r2SCAN run on In5Sn2 (C2/m), (001) surface, 22.1 Å film finished: calculated band gap = 0.00 eV
PBEsol run on orthorhombic K7NbAs4 (Pmn21), point defect V_K⁰ (11-fold site), cell size N_atoms = 24 finished: calculated widest gap near the Fermi level = 1.224 eV, calculated gap between filled and empty levels = 0.000 eV; vs measured: undoped K7NbAs4 (Pmn21): band gap 1.8 eV
r²SCAN+rVV10 run on tetragonal CaRhPtGa2(100) surface (P4/nmm), 4.2 Å thin film (remark: doubtful: it includes the strain energy of another functional's geometry) finished: surface energy = 1.47 J/m2
HSE06 run on tetragonal CoNi2Zn(100) surface (I4/mmm), 3.5 Å thin film finished: calculated band gap = 0.00 eV
r2SCAN run on monoclinic Nb3VMo2Al2 (C2) finished: volume = 16.0 Å³/atom
r2SCAN run on cubic Mn2CoGe (F-43m), point defect Pd_Ge, 1/8 substitution finished: lattice constant a = 5.924 Å, mean distance from the doped site to its 8 nearest neighbours = 2.616 Å, change in volume per atom = -1.160 %
HSE06 run on rhombohedral Ti2TaMo2(0001) surface (R-3m), 9.2 Å thin film finished: density of states within about 0.2 eV of the Fermi level = 0.944 states/eV per atom
HSE06 run on Ta2WCo9, (0001) film, about 12 Å thick ({111} on the underlying cubic axes) finished: density of states within about 0.2 eV of the Fermi level = 0.470 states/eV per atom